DFT results

[r2SCAN] Sc2Sr2Ge2O (I4/mmm, tetragonal): formation enthalpy = -1.59 eV/atom
[r2SCAN+rVV10] IrIn7Ag8Te8Se8 (C2, monoclinic): formation enthalpy = -0.31 eV/atom
[r2SCAN] Ti32C16ON16 (R3m, rhombohedral), non-spin-polarized: formation enthalpy = -1.45 eV/atom
[r2SCAN] VTi3C4 (Cmmm, orthorhombic): formation enthalpy = -0.87 eV/atom
[r2SCAN+rVV10] SnGa2MgN4 (Pc, monoclinic): formation enthalpy = -0.62 eV/atom
[r2SCAN] CsCl-type AgY: formation enthalpy = -0.32 eV/atom [experiment: formation enthalpy = -53.6 kJ/mol, or -0.278 eV/atom]
[r2SCAN+rVV10] HgAgSe (C2/m, monoclinic): formation enthalpy = -0.13 eV/atom
[r2SCAN+U] MgV3O9 (C2/c): formation enthalpy = -2.26 eV/atom
[PBEsol] rock salt MgS (Fm-3m, cubic): formation enthalpy = -1.49 eV/atom [experiment: formation enthalpy = -82 kcal/mol]
[r2SCAN+D4] Y2OS2 (P21/c, monoclinic): formation enthalpy = -2.99 eV/atom
[r2SCANh] CaY16Zn7S32 (P-43m): formation enthalpy = -2.04 eV/atom
[r2SCANh] Ga15ScAg16Te8S24 (P1, triclinic): formation enthalpy = -0.61 eV/atom